Computed values

With r2SCAN meta-GGA, we obtain for elemental silver (Ag) (sheared by +4.5% between the [001] and [110] axes) (remark: doubtful) an E_strain of 2.308 meV/atom. Calculations on trigonal ZrTaCN in P3m1, trigonal with WC yield an electronic density of states near the Fermi level (within about 0.2 eV) of 0.210 states/eV per atom and a ⟨vF⟩ of 5.219 10⁵ m/s. Calculations on rock-salt lanthanum phosphide (external pressure of 8 GPa) with DFT-LDA yield a volume per atom of 24.1 Å³ per atom. Measurements on LaP (Fm-3m) at ambient pressure find a volume of 27.18 Å³/atom (diffraction). Calculations on tetragonal ordered Ge0.25Si0.75 in P-4m2, tetragonal ((001) biaxial strain, ε = -0.8%) with r2SCAN meta-GGA yield an E_strain of 1.472 meV/atom and a mean biaxial stress (tension positive) of -1.402 GPa. With DFT (PBEsol), we obtain for cubic LaZn in Pm-3m, cubic (remark: without LO-TO splitting) a highest Γ-point phonon frequency of 122 cm⁻¹. With r2SCAN meta-GGA, we obtain for tetragonal NiRu in P4/mmm, tetragonal a volume per atom of 12.1 Å³ per atom. Calculations on trigonal VNbC in P3m1, trigonal with r2SCAN meta-GGA yield a volume per atom of 12.5 Å³ per atom. With DFT (PBEsol), we obtain for A-lanthanum(III) oxide (external pressure of 5 GPa) a relative volume variation of -3.891 %.